{"formula": "hexagonal HfAgZn", "sg": "P-6m2", "xc": "PET-OMat-S (machine-learned potential)", "volume [Å³/atom]": 18}
{"formula": "rhombohedral Pt3Cu5", "sg": "R-3m", "xc": "DFT-PBEsol", "volume [Å³/atom]": 13}
{"formula": "hexagonal tungsten disilicide", "case": "+1.6% uniaxial strain along [11-20]", "xc": "DFT (LDA)", "volume [Å³/atom]": 13, "measured": "unstrained WSi2 (I4/mmm): volume 13.48 Å³/atom (diffraction)"}
{"formula": "Ga5AlN6", "sg": "Cmmm", "xc": "MACE-MPA-0 (machine-learned potential)", "volume [Å³/atom]": 9}